UPAs [P4/nmm]; PBEsol; a: 3.813 Å; cell length c: 7.803 Å; volumetric mass density: 10.07 g/cm^3; average nearest-neighbour interatomic distance: 2.717 Å
Nb2MnIn [#123], -1% biaxial strain in the (001) plane; r2SCAN; a: 2.925 Å; cell length c: 7.842 Å; volumetric mass density: 8.797 g/cm^3; average nearest-neighbour interatomic distance: 2.681 Å; minimum distance from In to its nearest neighbors: 2.925 Å; longest In–neighbour distance in the first coordination sphere: 3.129 Å
MnP-type molybdenum monoarsenide [#62], +2% biaxial strain in the (001) plane; r2SCAN; a: 6.159 Å; cell length b: 3.448 Å; cell length c: 6.263 Å; volumetric mass density: 8.533 g/cm^3; average nearest-neighbour interatomic distance: 2.548 Å; minimum distance from Mo to its nearest neighbors: 2.548 Å
Y4Rh2Co2BC [#139], -1% uniaxial strain along [001]; PBEsol; a: 6.940 Å; cell length c: 7.123 Å; volumetric mass density: 6.798 g/cm^3; average nearest-neighbour interatomic distance: 2.283 Å; minimum distance from Co to its nearest neighbors: 1.756 Å; longest Co–neighbour distance in the first coordination sphere: 1.805 Å
CsBiSSe [R3m]; HSE06; a: 4.258 Å; cell length c: 24.67 Å; volumetric mass density: 5.825 g/cm^3; average nearest-neighbour interatomic distance: 3.046 Å; minimum distance from Cs to its nearest neighbors: 3.472 Å; longest Cs–neighbour distance in the first coordination sphere: 3.606 Å
Zr2Pt2GaBi [#122], +1% biaxial strain in the (110) plane; HSE06; a: 6.344 Å; cell length c: 12.76 Å; volumetric mass density: 11.01 g/cm^3; average nearest-neighbour interatomic distance: 2.683 Å; minimum distance from Zr to its nearest neighbors: 2.649 Å; longest Zr–neighbour distance in the first coordination sphere: 3.296 Å
HfZr5C6 [#12], +0.75% biaxial strain in the (100) plane; r2SCAN; a: 17.22 Å; cell length b: 3.349 Å; cell length c: 5.799 Å; volumetric mass density: 7.453 g/cm^3; average nearest-neighbour interatomic distance: 2.352 Å; minimum distance from C to its nearest neighbors: 2.342 Å
YAu4Ag2 [#139], -1% biaxial strain in the (001) plane; r2SCAN; a: 7.042 Å; cell length c: 5.416 Å; volumetric mass density: 13.51 g/cm^3; average nearest-neighbour interatomic distance: 2.799 Å; minimum distance from Au to its nearest neighbors: 2.794 Å; longest Au–neighbour distance in the first coordination sphere: 3.352 Å
C6H6O7 [#19], at 1.5 GPa; r2SCAN+D3(BJ); a: 6.111 Å; cell length b: 8.166 Å; cell length c: 13.13 Å; volumetric mass density: 1.927 g/cm^3; average nearest-neighbour interatomic distance: 1.129 Å; minimum distance from O to its nearest neighbors: 0.986 Å; vs measured: C6H6O7 (P212121): a = 6.266, b = 8.659, c = 13.504 Å (292 K, diffraction, on the paper's own axes)
TaNbAu8Ag2 [#123], +1.5% uniaxial strain along [001]; r2SCAN; a: 2.897 Å; cell length c: 25.02 Å; volumetric mass density: 16.33 g/cm^3; average nearest-neighbour interatomic distance: 2.886 Å; minimum distance from Ta to its nearest neighbors: 2.868 Å; longest Ta–neighbour distance in the first coordination sphere: 2.897 Å
Lu3Ru2Al [#123], -3.6% biaxial strain in the (001) plane; r2SCAN; a: 3.261 Å; cell length c: 10.66 Å; volumetric mass density: 11.05 g/cm^3; average nearest-neighbour interatomic distance: 2.860 Å; minimum distance from Ru to its nearest neighbors: 2.805 Å; longest Ru–neighbour distance in the first coordination sphere: 2.875 Å
MgZn4O5 [Immm], +1% biaxial strain in the (001) plane; r2SCAN; a: 3.046 Å; cell length b: 4.303 Å; cell length c: 14.95 Å; volumetric mass density: 6.199 g/cm^3; average nearest-neighbour interatomic distance: 2.129 Å; minimum distance from Zn to its nearest neighbors: 2.133 Å
V2CrMo3Mn6 [#107], at 3 GPa; r2SCAN; a: 4.046 Å; cell length c: 17.82 Å; volumetric mass density: 8.782 g/cm^3; average nearest-neighbour interatomic distance: 2.462 Å; minimum distance from Mn to its nearest neighbors: 2.422 Å; longest Mn–neighbour distance in the first coordination sphere: 2.861 Å
C20H8S2 [#14], at 3 GPa; r2SCAN+D3(BJ) (remark: doubtful: two programs disagree under rVV10); a: 9.517 Å; vs measured: C20H8S2 (P21/c): a = 9.659, b = 4.373 Å (single crystal, 173 K, single-crystal X-ray diffraction, on the paper's own axes)
MgYPd4SnPb [C2/m], at 5 GPa; r2SCAN; a: 15.50 Å; cell length b: 4.629 Å; cell length c: 8.068 Å; volumetric mass density: 10.07 g/cm^3; average nearest-neighbour interatomic distance: 2.748 Å; minimum distance from Pd to its nearest neighbors: 2.628 Å
β-tin selenide, at 1 GPa; r2SCAN+rVV10; a: 4.224 Å; cell length b: 11.64 Å; cell length c: 4.195 Å; volumetric mass density: 6.366 g/cm^3; average nearest-neighbour interatomic distance: 2.701 Å; minimum distance from Se to its nearest neighbors: 2.701 Å; vs measured: SnSe (orthorhombic, Pnma) at ambient pressure: density 6.18 g/cm³
C2H12Ga2N2 [#14], at 1.5 GPa; HSE06+D3; a: 4.874 Å; cell length b: 7.004 Å; cell length c: 10.09 Å; volumetric mass density: 2.177 g/cm^3; average nearest-neighbour interatomic distance: 1.227 Å; minimum distance from N to its nearest neighbors: 1.019 Å
B8 aluminum phosphide, -2.25% biaxial strain in the (11-20) plane; r2SCAN; a: 3.549 Å; cell length c: 5.588 Å; volumetric mass density: 3.098 g/cm^3; average nearest-neighbour interatomic distance: 2.471 Å; minimum distance from P to its nearest neighbors: 2.471 Å; longest P–neighbour distance in the first coordination sphere: 2.510 Å; vs measured: unstrained AlP (cubic, F-43m): density 2.4 g/cm³ (300 K)
NaGaPH [P63mc]; r2SCAN; a: 3.834 Å; cell length c: 10.69 Å; volumetric mass density: 3.042 g/cm^3; average nearest-neighbour interatomic distance: 2.001 Å
AuCu5 [Pmmn], -1.5% uniaxial strain along [001]; r2SCAN; a: 3.665 Å; cell length b: 7.892 Å; cell length c: 5.185 Å; volumetric mass density: 11.40 g/cm^3; average nearest-neighbour interatomic distance: 2.528 Å; minimum distance from Au to its nearest neighbors: 2.578 Å
PdAl2 [#225]; r2SCAN; a: 5.902 Å; volumetric mass density: 5.181 g/cm^3; average nearest-neighbour interatomic distance: 2.556 Å; minimum distance from Pd to its nearest neighbors: 2.556 Å; longest Pd–neighbour distance in the first coordination sphere: 2.556 Å
Cd2GeSiN4 [#121], +3% biaxial strain in the (001) plane; r2SCAN; a: 4.518 Å; cell length c: 10.07 Å; volumetric mass density: 6.166 g/cm^3; average nearest-neighbour interatomic distance: 1.919 Å; minimum distance from N to its nearest neighbors: 1.788 Å; longest N–neighbour distance in the first coordination sphere: 1.919 Å
PbBi2Te2Se2 [#10], -1.5% uniaxial strain along [100]; r2SCAN+rVV10; a: 7.334 Å; cell length b: 4.344 Å; cell length c: 14.34 Å; volumetric mass density: 7.710 g/cm^3; average nearest-neighbour interatomic distance: 2.995 Å; minimum distance from Se to its nearest neighbors: 2.831 Å
Sc2Pd2Pb [#127], -3% biaxial strain in the (110) plane; r2SCAN; a: 7.667 Å; cell length c: 3.221 Å; volumetric mass density: 8.962 g/cm^3; average nearest-neighbour interatomic distance: 2.783 Å; minimum distance from Pb to its nearest neighbors: 2.966 Å; longest Pb–neighbour distance in the first coordination sphere: 3.339 Å